Task: estimate the r²SCAN result for trigonal Rb3PbHg2F9 (space group P-3m1).
Answer: cell volume per atom 19.8 Å³ per atom

Q: What does r2SCAN+rVV10 give for MgAuBi (space group F-43m)?
A: The cell volume per atom is 24.1 Å³ per atom.

Task: estimate the r²SCAN result for trigonal Cs2TiTa6O18 (space group P-3m1).
Answer: cell volume per atom 15.0 Å³ per atom

Q: What does r2SCAN+rVV10 give for Tl2CuCdCl5 (space group Cmc21)?
A: The cell volume per atom is 25.5 Å³ per atom.

Q: What does r²SCAN give for monoclinic RaGd2Si3O10 (space group P2_1/m)?
A: The cell volume per atom is 14.1 Å³ per atom.

Q: What does r²SCAN give for hexagonal BaMgCu2 (space group P6_3/mmc)?
A: The cell volume per atom is 24.9 Å³ per atom.

Q: What does r²SCAN give for Mg12RuZn6 (space group R-3)?
A: The cell volume per atom is 18.7 Å³ per atom.

Task: estimate the r2SCAN+rVV10 result for rhombohedral FrAcS2 (space group R-3m).
Answer: cell volume per atom 35.5 Å³ per atom

Q: What does r2SCAN+rVV10 give for monoclinic RbLiPbCl4 (space group P2_1/m)?
A: The cell volume per atom is 27.0 Å³ per atom.

Q: What does r²SCAN give for monoclinic SrCa4Ag2 (space group P2_1/m)?
A: The cell volume per atom is 34.5 Å³ per atom.

Q: What does r2SCAN+U give for tetragonal Cs4LiPu3O12 (space group I4/m)?
A: The cell volume per atom is 17.1 Å³ per atom.

Q: What does r2SCAN+U+rVV10 give for trigonal K3CaMn2Cl9 (space group P-3m1)?
A: The cell volume per atom is 26.5 Å³ per atom.

Task: estimate the r²SCAN result for triclinic lithium tantalate (LiTaO3) (space group P-1).
Answer: cell volume per atom 12.2 Å³ per atom
When LiTaO3 (R3c) is measured, the volume is 10.57 Å³/atom (293 K, diffraction).

Task: estimate the r²SCAN result for rhombohedral Y2Fe15Co2 (space group R-3m).
Answer: cell volume per atom 13.7 Å³ per atom

Q: What does r²SCAN give for hexagonal Hf3Zr3NiSn2 (space group P-62m)?
A: The cell volume per atom is 21.1 Å³ per atom.

Task: estimate the r²SCAN result for hexagonal YCoP (space group P-6m2).
Answer: cell volume per atom 17.0 Å³ per atom

Q: What does r²SCAN give for orthorhombic Sc3GaB4 (space group Pmmm)?
A: The cell volume per atom is 12.0 Å³ per atom.

Q: What does r2SCAN+U give for monoclinic KVOF3 (space group C2/m)?
A: The cell volume per atom is 14.8 Å³ per atom.

Task: estimate the r2SCAN+U result for rhombohedral Cs2NaMo3F12 (space group R-3m).
Answer: cell volume per atom 18.3 Å³ per atom

Q: What does r²SCAN give for hexagonal Zr4ZnInC2 (space group P-6m2)?
A: The cell volume per atom is 17.8 Å³ per atom.

Task: estimate the r²SCAN result for hexagonal CeFeGeH2 (space group P6_3/mmc).
Answer: cell volume per atom 13.1 Å³ per atom

Q: What does r²SCAN give for tetragonal FeNiPt4Ga2 (space group P4/mmm)?
A: The cell volume per atom is 14.1 Å³ per atom.

Q: What does r²SCAN give for NbVPt2 (space group P4/mmm)?
A: The cell volume per atom is 15.1 Å³ per atom.

Task: estimate the r2SCAN+U result for Cs3MoF8 (space group I-42m).
Answer: cell volume per atom 19.1 Å³ per atom